Simulation summary

r²SCAN+rVV10 predicts that AlPS2Te2 (space group C2) has a calculated lowest direct bandgap of 0.699 eV.
GFN1-xTB (tight binding) predicts that zinc blende indium(III) nitride (-1% biaxial strain in the (001) plane) has a strain energy per atom of 1.155 meV atom⁻¹ and a mean in-plane normal stress in the tension-positive convention of -1.071 GPa.
DFT-LDA predicts that ZrTiSi$_{2}$ (space group #25) has a mean density of states in a window of roughly ±0.2 eV centred on E$_{F}$ of 0.501 states/eV per atom, an avg. Fermi velocity v$_{F}$ of 4.732 10⁵ m/s, a G$_{H}$ of 45.78 GPa, a Hill Young's modulus E$_{H}$ of 123.3 GPa, a polycrystalline Poisson's ratio ν (Hill average) of 0.346 and an aggregate compressional wave velocity V$_{P}$ of 6.099 km/s.
r²SCAN+D3(BJ) gives 2H-niobium disulphide a K$_{0}$ of 54 GPa. In experiments on NbS2 (3-layer polytype, R3m), the bulk modulus is 57 GPa (powder X-ray diffraction in a diamond anvil cell to 14 GPa).
DFT (PBE) gives Ag$_{3}$IBr$_{2}$ (space group #164) a lowest optical-branch frequency at the BZ center (negative for an imaginary mode) of 19.65 cm⁻¹.
DFT (PBE) gives TiMoH (space group #8) (-1.6% biaxial strain in the (100) plane) a unit-cell parameter a of 4.882 Å, a cell length b of 3.096 Å, a c-axis lattice parameter of 4.503 Å, a density ρ of 7.112 g/cm^3, a mean nearest-neighbor separation of 1.859 Å and a shortest bond length from Ti to its first coordination sphere of 1.893 Å.
r2SCAN meta-GGA predicts that Zr$_{3}$PtS$_{8}$ (space group #166) (-2% biaxial strain in the (11-20) plane) has a calculated band gap E$_{g}$ of 0.54 eV.
DFT (PBE) gives BaB2C6 (space group Amm2) a volume of 13.6 Å³ per atom.
PBE0 predicts that BaSrTi2O6 (space group Fm-3m) has a calculated band gap E$_{g}$ of 3.95 eV. Experimentally, BaSrTi2O6 (alloy, Pm-3m) has a band gap of 3.46 eV (film, optical absorption edge).
DFT (PBE) predicts that Ru (space group Fm-3m) has a mean density of states in a window of roughly ±0.2 eV centred on E$_{F}$ of 1.107 states/eV per atom, an avg. Fermi velocity v$_{F}$ of 6.668 10⁵ m/s, a G$_{H}$ of 190.3 GPa, a Hill Young's modulus E$_{H}$ of 473.7 GPa, a c$_{11}$ of 477.6 GPa and a c$_{12}$ of 224.8 GPa. When Ru (P63/mmc) is measured, the shear modulus is 172 GPa and the Young's modulus is 413.7 GPa (polycrystal, 293 K).
EAM (force field) predicts that Co$_{2}$CuAg (space group #156) has a c$_{44}$ of 34.06 GPa, a polycrystalline Poisson's ratio ν (Hill average) of 0.366, an aggregate compressional wave velocity V$_{P}$ of 4.551 km/s, an aggregate shear-wave velocity V$_{S}$ of 2.095 km/s and a Θ$_{D}$ (elastic) of 298.6 K.
rSCAN predicts that PtPdNi$_{2}$Si$_{2}$ (space group #156) has a mean density of states in a window of roughly ±0.2 eV centred on E$_{F}$ of 0.359 states/eV per atom.
DFT-LDA predicts that FeNiB$_{2}$ (space group #31) (-1% biaxial strain in the (001) plane) has a unit-cell parameter a of 3.022 Å, a cell length b of 5.002 Å, a c-axis lattice parameter of 3.936 Å, a density ρ of 7.598 g/cm^3, a mean nearest-neighbor separation of 1.942 Å and a shortest bond length from B to its first coordination sphere of 1.832 Å.
DFT (PBE) predicts that ZrGe$_{4}$SiN$_{8}$ (space group #12) has a calculated lowest direct bandgap of 0.747 eV.
DFT (PBE) gives NiCo$_{2}$Si$_{6}$ (space group #164) (at 5 GPa) a volume of 12.7 Å³ per atom.
PET-OMat-S (machine-learned potential) predicts that ZnGaAlO$_{4}$ (space group #160) has a volume of 10.7 Å³ per atom.
SCAN predicts that Pb$_{2}$RuTiO$_{6}$ (space group #87) has a net spin moment of 0.20 Bohr magnetons per atom.
r2SCAN meta-GGA gives GeSi$_{3}$O$_{8}$ (space group #5) (-1.2% biaxial strain in the (001) plane) a direction-averaged hole mass m$_{h}$ (harmonic mean) of 2.429 m₀.
PET-OMat-S (machine-learned potential) predicts that WMo2VTe8 (space group Pmm2) (remark: doubtful: it includes the strain energy of another functional's geometry) has a formation energy per atom of -0.23 eV/atom.
DFT-LDA gives In$_{3}$Te$_{4}$ (space group #166) (+1.6% biaxial strain in the (0001) plane) a mean density of states in a window of roughly ±0.2 eV centred on E$_{F}$ of 0.273 states/eV per atom, a strain energy per atom of 3.881 meV atom⁻¹ and a mean in-plane normal stress in the tension-positive convention of 1.198 GPa.
DFT (PBEsol) gives Cu2CoNi (space group I-4m2) a formation energy per atom of 0.12 eV/atom.
RPBE gives Bi$_{2}$P$_{2}$S$_{3}$ (space group #166) (remark: without LO-TO splitting) a top zone-centre optical mode of 409 cm⁻¹.
PET-OMat-S (machine-learned potential) predicts that TaNbCN (space group P-6) (+1% uniaxial strain along [0001]) has a strain energy per atom of 1.785 meV atom⁻¹ and an axial stress under uniaxial loading (tensile positive) of 4.987 GPa.
DFT (PBE) predicts that K2AuAs (space group Cmcm) (-1% biaxial strain in the (001) plane) has a strain energy per atom of 0.833 meV atom⁻¹ and a mean in-plane normal stress in the tension-positive convention of -0.479 GPa.
DFT-LDA gives MoGeSi (space group P4mm) a formation energy per atom of -0.38 eV/atom.
PET-OMat-S (machine-learned potential) predicts that Ti$_{4}$MoCAs$_{4}$ (space group #156) has a lowest optical-branch frequency at the BZ center (negative for an imaginary mode) of 61.35 cm⁻¹.
PET-OMat-S+D3(BJ) (machine-learned potential) predicts that β-MgCl2 (space group P-3m1) (+1% biaxial strain in the (0001) plane) has a strain energy per atom of 1.135 meV atom⁻¹ and a mean in-plane normal stress in the tension-positive convention of 0.821 GPa.
DFT (PBEsol) gives PtMn$_{3}$ (space group #221) (on the lattice of PtNi3) a near-E$_{F}$ spin polarization of 15.91 % and a maximum local spin moment of 0.558 Bohr magnetons. As measured, PtMn3 (Pm-3m) has an ordered moment of 3 μB (for Mn, give or take 0.3, at 77 K, by neutron diffraction, on a powder).
DFT (PBE) predicts that titania(B) (space group #12) (at 2 GPa) has a volume of 12.0 Å³ per atom. Experimentally, TiO2 (P42/mnm) at ambient pressure has a volume of 10.39 Å³/atom (diffraction).
PET-OMat-S (machine-learned potential) predicts that L21 VFe$_{2}$Al has a volume of 11.6 Å³ per atom.
r²SCAN+D3(BJ) predicts that aluminum nitride (-0.5% biaxial strain in the (0001) plane) has a calculated lowest direct bandgap of 5.120 eV. Experiment gives unstrained AlN (2H, P63mc) a band gap of 6.2 eV (direct).
DFT (PBEsol) gives palladium (remark: doubtful) a polycrystalline Poisson's ratio ν (Hill average) of 0.382 and an aggregate compressional wave velocity V$_{P}$ of 4.773 km/s. Experiment gives Pd (Fm-3m) a Poisson's ratio of 0.39 (fcc, 298 K, annealed) and a longitudinal speed of sound of 4.57 km/s (ultrasonic).